Simulation summary

| formula | symmetry | case | method | remark | result | expt. |
|---|---|---|---|---|---|---|
| ScNbSe₂Te₂ | - | two-dimensional (2D) nanosheet | GGA-PBE | - | work function 5.08 eV | - |
| FeCo(110) | Pm3̄m | 11.9 Å slab | GGA-PBEsol | - | density of states within about 0.2 eV of the Fermi level 0.683 states/eV per atom; spin polarisation near the Fermi level -53.36 %; largest spin moment on one atom 2.832 μB | - |
| Ga₂TeSe | R3m | two-dimensional (2D) nanosheet, 2L | HSE06@PBE | - | theoretical band gap 1.58 eV | GaTe0.5Se0.5 (alloy, monoclinic, C2/m): band gap 1.8 eV (nanostructure, photoluminescence) |
| TaMo₄ | - | thin (0001)-oriented layer, ~14 Å slab cut parallel to {111} of the cubic parent structure, with Nb occupying the outermost Mo sites | GGA-PBE | - | work function 3.46 eV | - |
| PbSnSSe(112̄0) | R3m | 8.4 Å slab | GGA-PBEsol | - | surface energy 0.30 J/m2 | - |
| Co2Al3 | C2/m | (100) surface, 3.7 Å film | GGA-PBE | doubtful: it includes the strain energy of another functional's geometry | surface energy 1.36 J/m2 | - |
| yttrium chloride | C2/m | - | LDA | doubtful: it includes the strain energy of another functional's geometry | energy of formation -2.50 eV/atom | formation enthalpy -1000 kJ/mol (single crystal, 298 K) |
| Al3P2As | I-4m2 | (100) surface, 7.9 Å film | GGA-PBEsol | - | theoretical band gap 1.19 eV | - |
| Si₅C₃Ge₂ | Cm | substitutional Bi on the Si site (site 5 of 5), 1 in every 15 substituted | r²SCAN | - | density of states within about 0.4 eV of the Fermi level 0.129 states/eV per atom | - |
| AuNiPdSn(112̄0) | P3m1 | 8.0 Å slab | GGA-PBEsol | - | work function 4.73 eV | - |
| Si₂CGe(100) | P4̄m2 | 8.7 Å slab | GGA-PBE | - | work function 4.41 eV | - |
| Y₃GaAlN₅ | Cm | neutral Y vacancy (site 1 of 3), 30-atom simulation cell, with respect to the elemental phases | PET-OMat-S (machine-learned potential) | - | defect formation energy 7.37 eV | - |
| KRbSn₂O₃ | R3̄m | neutral antisite K on the Rb sublattice, 28-atom supercell | mBJ | - | theoretical widest gap near the Fermi level 1.745 eV; theoretical gap between filled and empty levels 1.745 eV | - |
| rhombohedral lithium niobate(112̄0) | R3c | 5.1 Å slab | PBE0@PBE | - | electron affinity 1.68 eV | LiNbO3 (R3c): electron affinity 1.5 eV |
| Co₈As₃P | Pm | - | GGA-PBEsol | - | largest spin moment on one atom 0.355 μB; energy of mixing from Co2P and Co2As in the Pnma structure 5.480 meV/atom | - |
| W₃MoSe₈ | Pmm2 | - | HSE06@PBE | - | theoretical widest gap near the Fermi level 1.377 eV; theoretical gap between filled and empty levels 1.377 eV | - |
| alpha-quartz GeO2 | P3221 | (0001) surface, 5.8 Å film | PBE0@PBE | - | theoretical smallest direct gap 4.574 eV | bulk GeO2 (hexagonal, quartz type, P3121): band gap 6.6 eV |
| Pb₂CdS₂Se | P3̄m1 | - | HSE06@PBE | - | theoretical widest gap near the Fermi level 1.046 eV; theoretical gap between filled and empty levels 1.046 eV | - |
| CdZnTe₂(010) | Cm | 8.8 Å slab | r²SCAN | - | mean distance to the nearest neighbour 2.656 Å; distance between the film's outermost nuclei 7.315 Å; shortest distance between two atoms 2.588 Å | - |
| Ni₃Al₄(001) | C2/m | 13.5 Å slab | RPBE | doubtful: it includes the strain energy of another functional's geometry | surface energy 1.42 J/m2 | - |
| BiSbTe₃ | P2₁/m | two-dimensional (2D) nanosheet, 2L | HSE06@PBE | - | ionization energy 4.87 eV | - |
| Hf2CO | R-3m | - | SevenNet-0 (machine-learned potential) | - | volume 12.0 Å³/atom | - |
| ScAl2N3 | Immm | neutral Al vacancy, 30-atom cell | GGA-PBEsol | doubtful: the moment doesn't fit the electron count, so bands are partly filled on this k-mesh | net spin moment of the cell 0.553 μB; largest spin moment on one atom 0.115 μB | - |
| C40 vanadium disilicide(0001) | - | 8.4 Å slab | r²SCAN | - | net moment 0.28 μB/atom | - |